Calculated properties

crystal	symmetry	system	functional	result	experiment
Ge4Si	I41/amd	neutral Ge-on-Si antisite, 50-atom cell	B3LYP	computed widest gap near the Fermi level 1.571 eV; computed gap between filled and empty levels 1.571 eV	undoped Ge0.8Si0.2 (diamond, random alloy, Fd-3m): band gap 0.85 eV (300 K)
trigonal ordered In0.25Ga0.75N	P3m1, #156	neutral V_Ga defect (site 1 of 6), 48-site supercell	r2SCAN+D3(BJ)	net spin moment of the cell 2.983 μB; largest spin moment on one atom 0.588 μB	-
monoclinic MoGe2O6	C2/c, #15	(001) slab, 10.6 Å slab	HSE06	ionization potential 6.67 eV	-
GaCoSc2	-	film, in (110) orientation,, thickness ~9 Å, Cu replacing the outermost Ga atoms	PBEsol	density of states within about 0.2 eV of the Fermi level 0.893 states/eV per atom	-